CrVMoO6 (Pmn2_1, orthorhombic) was studied in r2SCAN+U, where its density equals 5.26 g/cm3 and its E_hull (compound itself excluded from the hull) equals 3 meV/atom. Within r²SCAN, NaBiV2O6 (I4mm) is found to have a density of 5.58 g/cm3, an E_hull (compound itself excluded from the hull) of 41 meV/atom and an E_coh per atom of 5.22 eV atom⁻¹. Within r2SCAN+rVV10, orthorhombic Pb3O4 (Pbam, orthorhombic) is found to have a modulus of rigidity (G) of 14 GPa and a modulus of elasticity in tension of 37 GPa. MgCoSi2O6 (C2/c) was studied in r2SCAN+U, where its maximum local moment m_max equals 2.58 μ_B, its saturation magnetization equals 0.00 T and its ferromagnetic stabilization energy relative to the lowest competing magnetic order equals -1 meV per magnetic atom. Within r²SCAN, ThScAl (I4/mmm, tetragonal) is found to have an enthalpy of formation of -0.25 eV atom⁻¹. Within r2SCAN+rVV10, HfTe5 (Cmcm, orthorhombic) is found to have a net magnetic moment μ of 0.00 μB/atom. Within r2SCAN+rVV10, ScMnRh2 (Fm-3m, cubic) is found to have a mean atomic volume of 15.0 Å³ per atom. Within HSE, Sc(HF2)F2 (C2/m, monoclinic) is found to have a calculated direct gap Eg^dir of 9.27 eV. Within r²SCAN, RhPd2PtZn4 (I4/mmm, tetragonal) is found to have a net magnetic moment μ of 0.00 μB/atom. Within r²SCAN, Ba2LaPaO6 (Fm-3m, cubic) is found to have a density of 6.64 g/cm3, an E_hull (compound itself excluded from the hull) of 85 meV/atom and an E_coh per atom of 6.63 eV atom⁻¹. Within r2SCAN+U, BeMnO3 (Fddd, orthorhombic) is found to have a calculated bandgap energy of 2.21 eV. MgBP3O10 (C2, monoclinic) was studied in HSE, where its calculated direct gap Eg^dir equals 6.91 eV and its density equals 2.63 g/cm3. Within r²SCAN, Ra2BaPoO6 (C2/m, monoclinic) is found to have a net magnetic moment μ of 0.00 μB/atom. Zn(OCN)2 (C2/m, monoclinic) was studied in rev-vdW-DF2, where its enthalpy of formation equals -0.58 eV atom⁻¹. Within r²SCAN, KCaGa2Sn2 (P6_3/mmc, hexagonal) is found to have an enthalpy of formation of -0.45 eV atom⁻¹. ZrCd (P4/mmm) was studied in r²SCAN, where its mean atomic volume equals 21.6 Å³ per atom. Tl3NbO4 (R3m, rhombohedral) was studied in r2SCAN+rVV10, where its density equals 7.83 g/cm3, its E_hull (compound itself excluded from the hull) equals 83 meV/atom and its E_coh per atom equals 4.80 eV atom⁻¹. Within HSE, Cu3BS3 (P63) is found to have a calculated direct gap Eg^dir of 2.77 eV, a density of 4.32 g/cm3 and an E_hull (compound itself excluded from the hull) of 120 meV/atom. Mn4Ge (I4/m, tetragonal) (double counting: fixed, kelvin: 600) was studied in PBEsol+DMFT at 600 K with a fixed double counting, paramagnetic, where its PM-state E_gap (DMFT) equals 0.0 eV, its maximum single-axis long-lived local moment of the paramagnetic phase from DMFT equals 3.2 μ_B and its maximum DMFT instantaneous local moment √⟨m_z²⟩ equals 3.42 μ_B. VCoNi3 (Cm, monoclinic) was studied in GGA-PBE, where its maximum local moment m_max equals 1.29 μ_B, its saturation magnetization equals 0.41 T, its magnitude of the spin polarisation P at the Fermi energy equals 48 % and its ferromagnetic stabilization energy relative to the lowest competing magnetic order equals 38 meV per magnetic atom. Within optB86b-vdW, BiCdSe2I (C2/m, monoclinic) is found to have a mean atomic volume of 29.2 Å³ per atom. In the lab, BiCdSe2I (C2/m) shows a volume of 29.18 Å³/atom (293 K, diffraction). Within r2SCAN+U+rVV10, RbNiCl3 (Pm-3m) is found to have a maximum local moment m_max of 1.64 μ_B, a saturation magnetization of 0.00 T and a ferromagnetic stabilization energy relative to the lowest competing magnetic order of -137 meV per magnetic atom. When RbNiCl3 (P63/mmc) is measured, the ordered moment is 1.2 μB (for Ni, neutron diffraction). Within BEEF-vdW, Mg2ZnN2 (I4/mmm, tetragonal) is found to have an enthalpy of formation of -0.53 eV atom⁻¹. BeMoO4 (I-4, tetragonal) was studied in r²SCAN, where its enthalpy of formation equals -2.36 eV atom⁻¹. Within GGA-PBE, ZrTiSb (I4/mmm, tetragonal) is found to have a modulus of rigidity (G) of 48 GPa and a modulus of elasticity in tension of 125 GPa. RaBa2Po3O9 (P-3m1, trigonal) was studied in HSE, where its density equals 8.18 g/cm3 and its E_hull (compound itself excluded from the hull) equals 25 meV/atom. Na2CuAs (Cmcm, orthorhombic) was studied in r²SCAN, where its enthalpy of formation equals -0.47 eV atom⁻¹. MnFeSbO6 (P312, trigonal) was studied in r2SCAN+U, where its mean atomic volume equals 10.4 Å³ per atom. HfSe3 (P2_1/m, monoclinic) was studied in r2SCAN+D3, where its density equals 7.32 g/cm3 and its E_hull (compound itself excluded from the hull) equals -13 meV/atom. La2AsO2 (C2/m, monoclinic) was studied in HSE, where its calculated direct gap Eg^dir equals 0.97 eV, its density equals 5.70 g/cm3 and its E_hull (compound itself excluded from the hull) equals 40 meV/atom. MgMn2S3 (P6_3/mcm, hexagonal) was studied in r²SCAN, where its mean atomic volume equals 17.4 Å³ per atom. La2FeOsN5 (P4/mmm, tetragonal) was studied in r²SCAN, where its maximum local moment m_max equals 2.13 μ_B, its saturation magnetization equals 0.22 T, its magnitude of the spin polarisation P at the Fermi energy equals 21 % and its ferromagnetic stabilization energy relative to the lowest competing magnetic order equals 15 meV per magnetic atom.